CaAu$_3$Zn$_3$, (0001) film, approximately 10 Å thick, indexed in the ordered unit cell, with Sr on the outermost Ca sites by HSE03 -> theoretical band gap E$_g$ 0.00 eV
hexagonal CsCoF$_3$(11$\bar{2}$0) surface in P6$_3$/mmc, 12.5 Å thick layer by r2SCAN (remark: doubtful: the cell isn't fully relaxed) -> theoretical band gap E$_g$ 1.01 eV
orthorhombic Zr$_2$Pt$_3$Si$_4$(110) surface in Cmce, 7.6 Å thick layer by r2SCAN+SOC -> theoretical band gap E$_g$ 0.00 eV
monoclinic AlB$_7$N$_4$P$_4$ in Cm, sheet, N = 2 layers by HSE06+D3(BJ) -> theoretical band gap E$_g$ 0.00 eV
monoclinic barium indate in C2/m by HSE06 -> theoretical band gap E$_g$ 3.19 eV [lab value: Ba2In2O5 (Ima2): optical gap = 2.94 eV (at an unstated temperature, by diffuse reflectance spectroscopy, on a polycrystal)]
HfPtNiIn, (110) film, about 9 Å thick, with Sn for the outermost In by r2SCAN -> theoretical band gap E$_g$ 0.00 eV
hexagonal W$_2$Fe$_3$P in P6$_3$/mmc by HSE06 -> theoretical band gap E$_g$ 0.00 eV
Zn5S2SeTe2 in R3m, (11-20) surface, 8.1 Å film by HSE06 -> theoretical band gap E$_g$ 2.82 eV